[PBE] MnPtNi2 (space group Pmmm), -0.5% uniaxial strain along [001]: length of lattice vector a = 2.697 Å, unit-cell parameter b = 3.645 Å, cell parameter along the c axis = 5.225 Å, ρ = 11.88 g/cm³, mean NN distance = 2.591 Å, d_min(Mn–first shell) = 2.607 Å
[PBE] tetragonal NbWO5 (space group I4mm, No. 107): lowest zone-centre optic mode frequency (negative when imaginary) = 38.72 1/cm
[optB88-vdW] trigonal CdMgSe2 (space group P3m1, No. 156): calculated E_g (direct) = 1.329 eV
[HSE06@PBE] orthorhombic AlB3N2As2 (space group Pmm2, No. 25), under 4 GPa pressure: calculated band gap = 0.88 eV
[PBEsol] orthorhombic LiC (space group Immm, No. 71), (100) plane strained biaxially by -2.25%: m_h* (harmonic average over directions) = 1.729 m0, strain energy E_s = 5.210 meV per atom, mean in-plane stress (negative in compression) = -3.393 GPa
[rev-vdW-DF2] trigonal Ge2As2Te5 (space group P3m1, No. 156), P3m1 chemical order, 29% hetero-pairs: average DOS within approximately ±0.4 eV of the Fermi level = 0.170 states/eV per atom, energy difference ΔE with respect to the P-3m1 arrangement having 29% dissimilar-atom pairs = -2.320 meV per atom
[PBEsol] orthorhombic Ge3SiO8 (space group Immm, No. 71): length of lattice vector a = 5.674 Å, unit-cell parameter b = 6.167 Å, cell parameter along the c axis = 6.188 Å, ρ = 5.736 g/cm³, mean NN distance = 1.831 Å
[PBE] orthorhombic Cd3SnTe4 (space group Imma, No. 74) (remark: doubtful): total-energy difference E − E(ordered P4/mmm) = -8.371 meV per atom
[HSE06@PBE] trigonal Pb2CaI6 (space group P3m1, No. 156): calculated band gap = 2.98 eV
[PBEsol] hexagonal Co2Ge (space group P63/mmc): V/N = 11.1 Å^3/atom
[PBE+U] VFeSb (space group F-43m): ν (Hill average) = 0.325, polycrystalline P-wave velocity = 5.505 km s⁻¹, v_t (polycrystal) = 2.801 km s⁻¹, θ_D from the mean sound velocity = 369.5 K
[PET-OMat-S (machine-learned potential)] monoclinic In2GaAl3N6 (space group Cm, No. 8), (001) plane strained biaxially by +1.5%: strain energy E_s = 5.084 meV per atom, mean in-plane stress (negative in compression) = 4.276 GPa
[HSE06@PBE] HfO2 (space group C2/m): calculated band gap = 6.80 eV; vs observed: HfO2 (phase not stated): band gap = 5.5 eV
[PBEsol] tetragonal BaFCl (space group P4/nmm, No. 129): V/N = 22.5 Å^3/atom; vs observed: volume = 23.25 Å³/atom (diffraction)
[HSE06@PBE] BiSbTe3, sheet: calculated E_g (direct) = 1.374 eV
[r2SCAN+rVV10] AlB2-type ThAl2, uniaxially strained by +1.2% along [0001]: average DOS within approximately ±0.2 eV of the Fermi level = 0.193 states/eV per atom, average v_F = 4.551 10⁵ m/s